Simulation summary

r2SCAN meta-GGA predicts that Al₂Dy₃Ni₆ (Im-3m) has a mean atomic volume of 15.7 Å³/atom. Measurements on it find a volume of 16.12 Å³/atom (diffraction). DFT (PBEsol) predicts that BeBi₇CuPd₁₅ (P1) (compare: mixture) has a volume V from the PBE functional revised for solids (PBEsol) of 17.41 Å³/atom and a PBEsol formation energy of -0.248 eV per atom.